Simulation summary

Se8Ta3W (R-3m) | r2SCAN+rVV10 | ρ: 8.466 g/cm³ | average nearest-neighbour interatomic distance: 2.575 Å | a-axis lattice constant: 6.898 Å | c lattice constant: 19.40 Å | mean distance between the tantalum site and the 6 closest atoms: 2.589 Å [experiment: W0.25Ta0.75Se2 (alloy, CdCl2 type, R-3m): density = 8.79 g/cm³ (powder, X-ray density)]
Ca2Cu4Ga3Mg (P-4m2) | DFT-r2SCAN | ρ: 5.217 g/cm³ | average nearest-neighbour interatomic distance: 2.604 Å | a-axis lattice constant: 4.179 Å | c lattice constant: 10.35 Å | avg. 1NN shell distance (Cu site): 2.496 Å
AlPdSr (P-62m) | DFT-PBEsol | ρ: 5.643 g/cm³ | average nearest-neighbour interatomic distance: 2.853 Å | a-axis lattice constant: 7.140 Å | c lattice constant: 4.420 Å | mean distance between the aluminum site and the 12 closest atoms: 3.095 Å
O4RbSe (P-1) | DFT-PBEsol | ρ: 3.365 g/cm³ | average nearest-neighbour interatomic distance: 1.808 Å | a-axis lattice constant: 5.437 Å | unit-cell edge length b: 6.083 Å | c lattice constant: 7.415 Å | mean distance between the rubidium site and the 6 closest atoms: 2.895 Å
MoAg (Pm-3m) | DFT-r2SCAN | ρ: 10.31 g/cm³ | average nearest-neighbour interatomic distance: 2.773 Å | a-axis lattice constant: 3.202 Å | shortest Mo nearest-neighbor distance: 2.773 Å
MgCu3S2Se2 (R3m) | DFT-r2SCAN | ρ: 4.555 g/cm³ | average nearest-neighbour interatomic distance: 2.325 Å | a-axis lattice constant: 3.800 Å | c lattice constant: 38.22 Å | mean distance between the copper site and the 4 closest atoms: 2.317 Å
Br6K2Pb (I4/m) | DFT-HSE06 | ρ: 3.960 g/cm³ | average nearest-neighbour interatomic distance: 2.875 Å | a-axis lattice constant: 7.548 Å | c lattice constant: 11.26 Å | mean distance between the lead site and the 6 closest atoms: 2.701 Å
L10 NiPd | DFT-PBEsol | ρ: 10.88 g/cm³ | average nearest-neighbour interatomic distance: 2.589 Å | a-axis lattice constant: 2.663 Å | c lattice constant: 3.555 Å | mean distance between the nickel site and the 12 closest atoms: 2.614 Å
ordered In0.75Al0.25Sb (P2/m) | DFT-PBEsol | ρ: 6.733 g/cm³ | average nearest-neighbour interatomic distance: 2.918 Å
Cd2Mg4S3Se3 (P3m1) | DFT-PBEsol | ρ: 3.629 g/cm³ | average nearest-neighbour interatomic distance: 2.505 Å | a-axis lattice constant: 4.139 Å | c lattice constant: 20.21 Å | mean distance between the magnesium site and the 4 closest atoms: 2.512 Å
ordered InAs0.5Sb0.5 (R3m) | DFT-r2SCAN | ρ: 5.561 g/cm³ | average nearest-neighbour interatomic distance: 2.709 Å | a-axis lattice constant: 4.481 Å | c lattice constant: 43.93 Å | mean distance between the indium site and the 4 closest atoms: 2.746 Å
MnRbSb (P4/nmm) | rev-vdW-DF2 | ρ: 4.815 g/cm³ | average nearest-neighbour interatomic distance: 3.027 Å | a-axis lattice constant: 4.608 Å | c lattice constant: 8.517 Å | mean distance between the antimony site and the 4 closest atoms: 2.749 Å [experiment: a = 4.733, c = 8.464 Å (diffraction)]
Al5Ir3Pt2 (P4/mmm) | DFT-r2SCAN | ρ: 13.19 g/cm³ | average nearest-neighbour interatomic distance: 2.611 Å | a-axis lattice constant: 2.901 Å | c lattice constant: 16.48 Å | avg. 1NN shell distance (Ir site): 2.737 Å
In4Ir (Im-3m) | DFT-r2SCAN | ρ: 8.887 g/cm³ | average nearest-neighbour interatomic distance: 2.704 Å | a-axis lattice constant: 6.244 Å | mean distance between the iridium site and the 8 closest atoms: 2.704 Å
GeLuNO2 (Imma) | DFT-r2SCAN | ρ: 9.235 g/cm³ | average nearest-neighbour interatomic distance: 1.991 Å | a-axis lattice constant: 5.269 Å | unit-cell edge length b: 7.397 Å | c lattice constant: 5.418 Å | mean distance between the lutetium site and the 5 closest atoms: 2.314 Å
CdF6Ir (R-3) | DFT-r2SCAN | ρ: 6.223 g/cm³ | average nearest-neighbour interatomic distance: 1.979 Å | a-axis lattice constant: 5.143 Å | c lattice constant: 14.63 Å | mean distance between the cadmium site and the 6 closest atoms: 2.233 Å
Rb2MnBr4 (I4/mmm) | DFT-PBEsol (remark: not the ground state) | ρ: 3.878 g/cm³ | average nearest-neighbour interatomic distance: 2.854 Å | a-axis lattice constant: 5.280 Å | c lattice constant: 16.75 Å | avg. 1NN shell distance (Br site): 2.638 Å
Au2CdTe2 (P21/m) | DFT-r2SCAN | ρ: 10.30 g/cm³ | average nearest-neighbour interatomic distance: 2.859 Å | a-axis lattice constant: 5.815 Å | unit-cell edge length b: 4.127 Å | c lattice constant: 10.64 Å | conventional-cell β: 105.8 °
Ba2IrO6Zn (Fm-3m) | DFT-r2SCAN | ρ: 7.820 g/cm³ | average nearest-neighbour interatomic distance: 2.150 Å | a-axis lattice constant: 8.111 Å | mean distance between the barium site and the 6 closest atoms: 2.869 Å
Cd3SSe4Sn2 (R3m) | DFT-r2SCAN | ρ: 4.938 g/cm³ | average nearest-neighbour interatomic distance: 2.688 Å | a-axis lattice constant: 4.258 Å | c lattice constant: 59.26 Å | mean distance between the tin site and the 4 closest atoms: 2.925 Å
TiTa2RhAl8 (Pmm2) | DFT-r2SCAN | ρ: 6.549 g/cm³ | average nearest-neighbour interatomic distance: 2.667 Å | a-axis lattice constant: 3.921 Å | unit-cell edge length b: 3.953 Å | c lattice constant: 11.92 Å | mean distance between the rhodium site and the 12 closest atoms: 2.768 Å
NbMo3S7Se (Cm) | r2SCAN+D3(BJ) | ρ: 5.112 g/cm³ | average nearest-neighbour interatomic distance: 2.419 Å | a-axis lattice constant: 25.19 Å | unit-cell edge length b: 3.232 Å | c lattice constant: 5.600 Å | conventional-cell β: 102.8 °
Au2Cu3 (R-3m) | DFT-r2SCAN | ρ: 13.58 g/cm³ | average nearest-neighbour interatomic distance: 2.607 Å | a-axis lattice constant: 2.798 Å | c lattice constant: 31.63 Å | mean distance between the copper site and the 12 closest atoms: 2.713 Å
half-Heusler NiSbY, (001)-plane biaxial strain: +1.6% | DFT-r2SCAN | ρ: 6.874 g/cm³ | average nearest-neighbour interatomic distance: 2.765 Å | smallest first-neighbour distance of nickel: 2.765 Å | maximum first-shell Ni–neighbour separation r_max: 2.765 Å | ε⊥ (normal to the (001) plane): -0.675 %
Co4CuNi3 (C2/m) | DFT-r2SCAN | ρ: 9.178 g/cm³ | average nearest-neighbour interatomic distance: 2.450 Å | a-axis lattice constant: 16.46 Å | unit-cell edge length b: 2.462 Å | c lattice constant: 4.260 Å | conventional-cell β: 94.85 °
PbTe4Zn2 (I-42m) | DFT-r2SCAN | ρ: 6.167 g/cm³ | average nearest-neighbour interatomic distance: 2.693 Å | a-axis lattice constant: 6.024 Å
Co3Fe8MnPt4 (P4mm) | DFT-PBEsol | ρ: 12.47 g/cm³ | average nearest-neighbour interatomic distance: 2.490 Å | a-axis lattice constant: 2.702 Å | c lattice constant: 26.62 Å | mean distance between the platinum site and the 12 closest atoms: 2.670 Å
C16H20Te2 (P-1) | r2SCAN+D3(BJ) | ρ: 2.017 g/cm³ | average nearest-neighbour interatomic distance: 1.175 Å | unit-cell edge length b: 8.814 Å | c lattice constant: 8.827 Å
AlCa8CdZn6 (Cmmm) | DFT-r2SCAN | ρ: 3.529 g/cm³ | average nearest-neighbour interatomic distance: 3.169 Å | mean distance between the aluminum site and the 8 closest atoms: 3.203 Å
BCMg4 (P-3m1), P-3m1-type order, 100% pairs of dissimilar atoms | DFT-r2SCAN | ρ: 2.265 g/cm³ | average nearest-neighbour interatomic distance: 2.392 Å | a-axis lattice constant: 2.946 Å | c lattice constant: 23.42 Å
CCsO5Pu (P63/mmc) | DFT-PBEsol | ρ: 5.831 g/cm³ | average nearest-neighbour interatomic distance: 1.717 Å | a-axis lattice constant: 5.069 Å | c lattice constant: 12.00 Å | mean distance between the cesium site and the 12 closest atoms: 3.290 Å
FHS (P212121) | HSE06+D3 | ρ: 2.144 g/cm³ | average nearest-neighbour interatomic distance: 1.453 Å | a-axis lattice constant: 3.648 Å | unit-cell edge length b: 6.090 Å | c lattice constant: 7.262 Å | avg. 1NN shell distance (S site): 1.338 Å